Simulation summary

r²SCAN+rVV10 predicts that O15Sr5Ti4Zr in R-3m, #166 has a net magnetic moment μ of 0.00 Bohr magnetons per atom.
r²SCAN+DMFT at 600 K with a fixed double counting predicts that Co4H in P-3m1, #164 has a DMFT-calculated visible light transmission (VLT) through a 10 nm metal layer of 22 %, a paramagnetic gap from the DMFT optics calculation of 0.0 eV, a DMFT optical spectral weight below 0.5 eV relative to band theory of 74 %, an α(5000 nm) from DMFT of 47.6 per μm, a DMFT-calculated reflectivity R at λ = 5000 nm of 92 % and a DMFT solar absorptance of a flat surface of 26.4 %.
r²SCAN+rVV10 gives a (0001) slab of LuO4Y in P3m1, #156 (remark: may be polar) a surface energy γ of 1.37 J m⁻².
r²SCAN gives Ag2GaInO4 in P-3m1, #164 a modulus of rigidity of 35 GPa and a Young's modulus (Y) of 98 GPa.
r²SCAN+rVV10 predicts that the (310) surface of Sc5Sb4S in I4/m has a surface energy γ of 0.69 J m⁻².
r²SCAN gives Cd6O8Pd in Fm-3m, #225 an atomic volume of 13.5 Å³ per atom.
r²SCAN gives In8IrLi2 in P4/mmm, #123 a D_calc of 7.54 g/cc, an energy above the convex hull of competing phases of 15 meV atom⁻¹, a crystal binding energy relative to isolated atoms of 2.91 eV/atom and a N(E_F) of 0.33 per eV per atom.
r²SCAN gives a (1 3 0) slab of CuO2Ti4 in Cmcm, #63 a surface energy γ of 1.68 J m⁻².
r²SCAN+rVV10 predicts that rock-salt AsSc has a D_calc of 4.90 g/cc, an energy above the convex hull of competing phases of -405 meV atom⁻¹, a crystal binding energy relative to isolated atoms of 5.25 eV/atom and a N(E_F) of 0.11 per eV per atom. Measurements on it find a cohesive energy of 945 kJ/mol (heats of formation).
r²SCAN+rVV10 gives GaMg2N4P in Pc, #7 a modulus of rigidity of 97 GPa and a Young's modulus (Y) of 245 GPa.
AMSET without the carriers' screening of phonons (r²SCAN's bands fitted to HSE06's, with spin-orbit coupling) predicts that Be4CdTe5 in I-4m2, #119 has a polar optical phonon (POP) fraction of intrinsic electron scattering at 900 K of 87 %, an n-type power factor anisotropy at 900 K (AMSET, best-axis peak over worst-axis value at the same doping) of 2.6, a maximum n-type power factor along the best axis at 900 K (AMSET) of 30.6 μW/(cm K²), an n-type electrical conductivity from AMSET at a carrier density of 10¹⁹ cm⁻³ and T = 900 K of 28 S/cm and an AMSET-calculated mobility at 900 K for an electron concentration of 10¹⁹ cm⁻³ of 17 cm²/Vs.
r²SCANh gives Ag2GeHgSTe3 in P1, #1 an atomic volume of 29.6 Å³ per atom.
r²SCAN gives A15 GaMo3 in Pm-3n, #223 a net magnetic moment μ of 0.00 Bohr magnetons per atom.
GGA-PBEsol gives Te3Y in Cmcm, #63 a ρ(300 K) of 17.2 μΩ cm.
r²SCAN, from the optical spectrum predicts that InNbS2 in P-6m2, #187 has an ω_p,intra of 2.33 eV.
r²SCAN gives Al2CaO4 in P2_1/m, #11 a calculated min. direct gap of 5.88 eV.
HSE gives Ge2Te3 in C2/m, #12 a calculated min. direct gap of 1.00 eV.
r²SCAN gives scheelite GdO4V a D_calc of 6.18 g/cc, an energy above the convex hull of competing phases of 22 meV atom⁻¹ and a crystal binding energy relative to isolated atoms of 6.57 eV/atom. As measured, GdO4V (I41/amd) has a density of 5.47 g/cm³ (single crystal).
a model fitted to full electron-phonon transport (PBEsol, on bands fitted to HSE06's) gives As2CaZn2 in P-3m1, #164 a maximum power factor S²σ with electrons as carriers of 26 μW/(cm K²).
r²SCANh gives K3B5O8(OH)2 in C2 a calculated band gap of 5.71 eV.
HSE gives GeSc2Te4 in I-42d, #122 a calculated min. direct gap of 0.82 eV.
G₀W₀@r²SCAN, with spin-orbit coupling where it matters, averaged at 300 K, over all directions gives BeLiP in P4/nmm, #129 (start: r²SCAN, carriers: holes) an average hole effective mass (G0W0) of 0.406 m_e.
r²SCAN predicts that NaNi2O3 in P-3m1, #164 has a modulus of rigidity of 47 GPa and a Young's modulus (Y) of 127 GPa.
r²SCAN gives CuZn2GaS4 in I-42m a D_calc of 4.27 g/cc, an energy above the convex hull of competing phases of 3 meV atom⁻¹ and a crystal binding energy relative to isolated atoms of 3.52 eV/atom.
HSE predicts that Cd2MnO6Sn in R3, #146 has a calculated band gap of 3.51 eV.
r²SCAN predicts that B2Cr in R-3m, #166 has an atomic volume of 7.8 Å³ per atom. Experiment gives B2Cr (P6/mmm) a volume of 7.82 Å³/atom (diffraction).
r²SCAN gives GeHg3O4 in P1, #1 a D_calc of 8.38 g/cc and an energy above the convex hull of competing phases of 43 meV atom⁻¹.
AMSET without the carriers' screening of phonons (r²SCAN's bands fitted to HSE06's, with spin-orbit coupling) predicts that InS6Sc3 in C2/c, #15 (temperature: 600, bands: hse06, carriers: holes, doping: 19) has an AMSET-predicted Seebeck coefficient α at n_h = 10¹⁹ cm⁻³ and T = 600 K of 445 uV/K, a maximum p-type power factor at 600 K from AMSET of 7.6 μW/(cm K²), a p-type PF_max (AMSET, best axis, 600 K) of 12.3 μW/(cm K²), a p-type power factor anisotropy at 600 K (AMSET, best-axis peak over worst-axis value at the same doping) of 3.8 and a ZT_max (p-type, T = 600 K, κ_ph assumed) of 0.34.
r²SCAN gives SrCaCoN2 in C2/m a formation energy of -0.71 eV/atom.
BSE on r²SCAN gives delafossite LuAgO2 in R-3m an O K-edge linear dichroism of 3.098 Mb and a BSE depth of the lowest-energy O K-edge XAS peak below the CBM of 0.8 eV.
strained cells' stresses (r²SCAN+rVV10) gives P2Pb2S6 in P2_1/c, #14 a P-wave modulus M as provided to AMSET of 61 GPa.
r²SCAN predicts that Hf3SiN in Cmcm has a second-largest principal plasma energy ħω_p as a fraction of the largest of 0.69, a flat-surface solar absorptance of 46 %, a luminous transmittance in daylight (10 nm film) of 29 %, a Q_LSP (−ε′/ε″) at 532 nm of 0.00, a R at 532 nm of 47 % and a reflectance difference between polarizations at 532 nm of 6 points.